Simulation summary

## β-Ge3N4 (P63/m)
LDA results
remark: doubtful
E_f: -0.4 eV/atom
expt.: Ge3N4 (phase not stated): formation enthalpy = -65.3 kJ/mol, or -0.0967 eV/atom (298 K)

## Pb3GeSe4, 2D form
PBEsol results
remark: doubtful: it includes the strain energy of another functional's geometry
E_f: -0.1 eV/atom

## rock-salt caesium bromide
PBE results
E_f: -2.1 eV/atom
expt.: CsBr (Pm-3m): formation enthalpy = -405.8 kJ/mol, or -2.103 eV/atom (298 K)

## Co2Ag3Al (P2/m)
PET-OMat-S (machine-learned potential) results
E_f: 0.2 eV/atom

## CuTlF4 (R-3m)
PBEsol results
E_f: -1.5 eV/atom

## Cu2NiSn (F-43m)
PBEsol results
E_f: -0.1 eV/atom
expt.: Cu2NiSn (alloy, Fm-3m): formation enthalpy = -56.39 kJ/mol (298 K, tin solution drop calorimetry)

## ZnGaAl (R-3m)
PET-OMat-S (machine-learned potential) results
E_f: 0.0 eV/atom

## PbCaSn2O6 (P4/mmm)
MACE-MPA-0 (machine-learned potential) results
E_f: -1.9 eV/atom